[PBE] TiNb₄ in I4/mmm: bulk elastic modulus = 154 GPa
[r²SCAN] Mn₂Fe₂Cu in P4/mmm: ρ_calc = 7.48 g/cm^3, cohesive energy per atom = 3.92 eV per atom, density of states at the Fermi level = 0.59 per eV per atom
[r2SCAN+rVV10] Tl₃Cl₅ in P4̄2m: ρ_calc = 4.44 g/cm^3, energy relative to competing phases = 145 meV atom⁻¹, cohesive energy per atom = 2.67 eV per atom
[HSE06] LuCuMgS₃ in Cmcm: calculated bandgap = 2.23 eV
[optB86b-vdW] stannous bromide in Pnma: ρ_calc = 5.09 g/cm^3, energy relative to competing phases = 5 meV atom⁻¹ [lab value: density = 4.923 g/cm³]
[r²SCAN] copper(II) oxide in P4₂/mmc: formation enthalpy = -0.75 eV per atom [lab value: CuO (C2/c): formation enthalpy = -156.06 kJ/mol, or -0.80873 eV/atom (298 K)]
[r²SCAN] lithium ozonide in Fdd2: cell volume per atom = 10.4 Å³/atom [lab value: LiO3 (Imm2): volume = 9.78 Å³/atom (diffraction)]
[a test of r2SCAN+U's magnetic order (no splitting calculated)] Li2MnCr2F10 in P42nm: average altermagnetic splitting ⟨ΔE⟩ from HSE06 = 0.000 eV